Calculated properties

[PBEsol] Sr2AlTaO6 (P4/mmm), +1.5% biaxial strain in the (110) plane (remark: doubtful): hole mass (harmonic mean over directions) = 1.238 m_e
[PBE] Pb3ZrTi2O9 (Cmm2), +4.5% shear strain between [010] and [100] (remark: doubtful): mean electron effective mass = 1.17 electron masses
[rev-vdW-DF2] intermetallic Ir₃Al (Pm-3m), keeping the Ir₃In lattice: density of states within about 0.2 eV of the Fermi level = 1.178 states/eV per atom, mean Fermi velocity = 2.980 10⁵ m/s
[HSE06@PBE] HgNCl (P2₁/c), pressurized to 4 GPa: calculated band gap = 1.57 eV
[PBEsol] Ga₂NP (R3m): density = 4.922 g/cm³, mean distance to the nearest neighbour = 2.065 Å, lattice constant a = 3.510 Å, lattice constant c = 17.50 Å, mean distance from the Ga site to its first shell of neighbours = 2.063 Å
[AM05] Li₈SeS₃ (Pm-3m): volume = 16.3 Å³ per atom
[EAM (force field)] intermetallic Ti₂Co₃Ag (R-3m): shear modulus (Hill average) = 50.95 GPa, Young's modulus (Hill average) = 136.9 GPa, elastic constant C11 = 231.7 GPa, elastic constant C12 = 121.6 GPa, elastic constant C13 = 102.5 GPa, elastic constant C33 = 202.0 GPa
[PBEsol] Ag₃Cl₂Br (I4/mmm) (remark: without LO-TO splitting): highest zone-center phonon frequency = 182 cm⁻¹
[r2SCAN] intermetallic PtAu (Pm-3m): formation energy = 0.12 eV per atom
[r2SCAN] yttrium gallium aluminum nitride Y₃Ga₂Al₃N₈ (Pm), keeping the In₃Ga₂Al₃N₈ lattice: mean distance to the nearest neighbour = 1.916 Å, mean distance from the Y site to its 4 nearest neighbours = 2.192 Å
[PBEsol] potassium scandium zirconium oxide KScZr₂O₆ (P4/mmm) (remark: doubtful): mean electron effective mass = 0.79 electron masses
[PET-MAD-S 1.6 (machine-learned potential)] PdPtSbPb (P3m1): volume = 21.5 Å³ per atom
[vdW-DF] rutile TiO2 (P42/mnm), +5.4% shear strain between [110] and [001]: lowest optical phonon at the zone centre (negative if imaginary) = -171.2 cm⁻¹
[SevenNet-l3i5 (machine-learned potential)] HfZrSe4 (P21/m), -3% uniaxial strain along [100]: energy relative to the unstrained cell = 4.064 meV/atom, uniaxial stress, positive in tension = -1.830 GPa
[Tersoff (force field)] SiGe (P-3m1), +2.4% biaxial strain in the (11-20) plane, other dimensions held (remark: without LO-TO splitting): highest zone-center phonon frequency = 479 cm⁻¹ [measured: Si0.5Ge0.5 (diamond-type random alloy, Fd-3m): highest zone-centre phonon = 490 cm⁻¹ (film, 300 K, Raman scattering)]
[r2SCAN] Be2Ta (Fd-3m), at 12 GPa (remark: without LO-TO splitting): highest zone-center phonon frequency = 709 cm⁻¹
[PET-OMat-S (machine-learned potential)] Ge3Hf3N8 (R3) (remark: without LO-TO splitting): highest zone-center phonon frequency = 819 cm⁻¹
[rSCAN] WC-type TaAs, under biaxial strain of -1.5% in the (0001) plane: density of states within about 0.2 eV of the Fermi level = 0.123 states/eV per atom, energy relative to the unstrained cell = 6.596 meV/atom, mean in-plane stress, positive in tension = -4.098 GPa
[PET-OMAD-S (machine-learned potential)] GeSnS₂Se₂, 2D sheet, biaxially strained in plane by -2.4%: energy relative to the unstrained cell = 13.34 meV/atom, mean in-plane stress, positive in tension = -2.474 N/m
[PBE] LuFe6Ge3Si3 (P-6m2) (remark: doubtful: it includes the strain energy of another functional's geometry): formation energy = -0.39 eV per atom
[WC] strontium zirconium vanadium oxide Sr₂ZrVO₆ (P4/mmm) (remark: doubtful: it includes the strain energy of another functional's geometry): formation energy = -3.27 eV per atom
[TPSS] bismuth scandium aluminum oxide Bi₂ScAlO₆ (P4/mmm), pressurized to 16 GPa: volume = 11.1 Å³ per atom
[PET-OMat-S (machine-learned potential)] gallium aluminum antimonide GaAlSb₂ (P2/m): formation energy = -0.04 eV per atom
[PBEsol] barium iron titanium oxide BaFe₂TiO₆ (P4/mmm) (remark: doubtful): formation energy = -1.81 eV per atom
[PBE] GeGaSbTe₄, 2D sheet (remark: doubtful: the gap is so narrow that the bands may be crossed or inverted): calculated band gap = 0.03 eV
[r²SCAN+D3(BJ)] ZrTiS₃Se (P3m1), under uniaxial strain of +1% in the [11-20] direction: volume = 21.7 Å³ per atom
[PBE] wurtzite AlSb (remark: doubtful: it includes the strain energy of another functional's geometry): energy relative to the zinc blende structure = 8.92 meV/atom
[PBEsol] intermetallic Co₃Pt₃PdZn (P4mm): net magnetic moment = 0.84 μB per atom
[PBEsol] Li2CuBi (Fm-3m), at 4 GPa: volume = 15.3 Å³ per atom
[PBEsol] sodium bismuth oxide NaBiO₃ (R3c), R3c before relaxation (remark: without LO-TO splitting): highest zone-center phonon frequency = 621 cm⁻¹
[HSE06] CrOCl, sheet: calculated band gap = 3.35 eV
[LDA] Ba3SrBi2 (Immm), +0.75% biaxial strain in the (010) plane: density of states within about 0.2 eV of the Fermi level = 0.362 states/eV per atom